Computed values

Compound  Symmetry  System  experiment  Method  Remark  Result
Be₂Ga₂O₅(100)  Ima2  -  -  PBEsol  -  surface formation energy 1.07 J/m2
Nb₂V₄O₉  Pbcn  -  -  r²SCAN+DMFT at 600 K with no U on the anions  -  photon energy at which an insulator's DMFT absorption coefficient reaches 5 μm⁻¹ 1.8 eV; fraction of incident solar energy absorbed by the 200 nm insulating layer in DMFT 47 %; DMFT absorption coefficient at 633 nm 6.6 per μm; reflectivity at 633 nm (DMFT) 21 %; paramagnetic-phase gap from DMFT optics 1.5 eV
cupric sulfide  F4̄3m  -  CuS (P63/mmc): cohesive energy = 668 kJ/mol (heats of formation); CuS (covellite, P63/mmc): density = 4.6 g/cm³  r2SCAN  -  calculated density 4.61 g/cm^3; formation energy ΔEcp relative to the most competing phases 14 meV/atom; cohesive energy per atom 3.69 eV per atom; N(EF) 0.82 per eV per atom
AgGaGeSe₄  I4̄  -  AgGaGeSe4 (tetragonal): band gap = 2.27 eV  TASK  -  computed band gap 1.23 eV
HfRhBi(101̄3)  P6₃mc  -  -  r²SCAN+rVV10  perhaps lowered by a distortion  surface formation energy 0.89 J/m2
10H-silicon carbide  P3m1  -  SiC (3C (zinc blende), F-43m): highest zone-centre phonon = 797.5 cm⁻¹ (292 K, FTIR reflectance)  r²SCANh  without LO-TO splitting  ω_max(Γ) 980 cm-1
Bi₂CoCrO₆  R3  -  -  r²SCAN+U  -  ΔEf -1.53 eV per atom
hafnium pyrovanadate  R3̄  -  HfV2O7 (Pa-3): Young's modulus = 73 GPa (film, nanoindentation)  r²SCAN+U+rVV10  -  shear modulus of elasticity 29 GPa; Young modulus 56 GPa
silver metasilicate  P2₁2₁2₁  -  -  r2SCAN  -  shear modulus of elasticity 19 GPa; Young modulus 55 GPa
PdIn₂GeS₄  P1  -  -  r2SCAN  -  shear modulus of elasticity 28 GPa; Young modulus 73 GPa
AlGe₈Sb(010)  Pmn2₁  -  -  r²SCAN+rVV10  -  surface formation energy 0.72 J/m2
Sr₂TiVO₆  I4/mmm  -  -  r²SCAN+U  -  maximum local magnetic moment 0.75 μ_B; volume magnetization μ0M 0.00 T; energy advantage of parallel spin alignment over the best alternative arrangement -18 meV per magnetic atom
LiIrSe₂  R3̄m  temperature: 300  -  Boltzmann equation in PET-MAD, on a structure that the potential relaxed and DFT didn't  -  mode-averaged relative phonon linewidth ⟨Γ/ω⟩ (MLFF + BTE, 300 K) 17.77 %
Te₄S  C2  -  -  r²SCAN+rVV10  -  a-axis lattice thermal conductivity at 300 K (r2SCAN, phonon BTE) 1.17 W/(m K); lattice thermal conductivity along the b axis at 300 K (BTE, r2SCAN) 0.85 W/(m K); κph ∥ c (300 K, BTE, r2SCAN) 1.55 W/(m K); phonon mean free path at 50% cumulative lattice thermal conductivity at 300 K (BTE, r2SCAN) 20.8 nm; direction-averaged phonon thermal conductivity of the isotopically pure crystal at 300 K from the Boltzmann transport equation with r2SCAN 1.20 W/(m K); relative weight of four-phonon processes in the scattering of heat-conducting phonons at 300 K (r2SCAN Boltzmann transport) 7.5 %
Sc3InS6  R3  -  -  AMSET without the carriers' screening of phonons (r²SCAN's bands fitted to HSE06's, with spin-orbit coupling)  -  hole mobility at 900 K (AMSET) 3 cm²/Vs; AMSET power factor S²σ at optimal hole doping at 900 K 6.5 μW/(cm K²); AMSET thermopower at 900 K for 10¹⁹ cm⁻³ hole doping 505 μV K⁻¹; peak p-type ZT at 900 K with an assumed lattice thermal conductivity 0.45; AMSET hole mobility along the second-best axis at 900 K 2 cm²/Vs; polar optical phonon scattering rate of holes in the pure crystal at 900 K 425.7 per ps
Y₃Al₃V₂O₁₂  Ia3̄d  -  -  r2SCAN  the magnetic order is undecided  maximum local magnetic moment 1.54 μ_B; volume magnetization μ0M 0.21 T
Mg₃Si(BO₃)₂(CO₃)₂  R3̄  -  -  r²SCAN+rVV10  -  bulk modulus B 151 GPa
α-stannous oxide(001)  P4/nmm  -  SnO (P4/nmm): ionisation energy = 4.65 eV (film, p-type, measured in air, photoelectron spectroscopy in air)  r2SCAN  -  ionization energy 4.51 eV
Al₂BiAs  I4̄2d  -  -  r2SCAN  -  average volume per atom 27.1 Å³/atom
SrAg₆Al₄Ge₂O₁₂  C2/m  compare: mixture  -  RPBE against the same mixture relaxed again  -  energy above the competing-phase mixture (RPBE) 27 meV/atom
V₂CH(101̄7)  R3̄m  -  -  r2SCAN  -  surface formation energy 2.44 J/m2
PtZn2Si  I41/amd  -  -  r²SCANh  -  ΔEf -0.11 eV per atom
HfMoTe₂S₂  P3̄m1  temperature: 300, bands: hse06  -  Boltzmann transport at a constant relaxation time (r²SCAN's bands fitted to HSE06's, with spin-orbit coupling)  -  intrinsic (undoped) thermoelectric power at 300 K -77 μV K⁻¹
V₂FeB₂(201)  P4/mbm  -  -  r2SCAN  -  surface formation energy 3.29 J/m2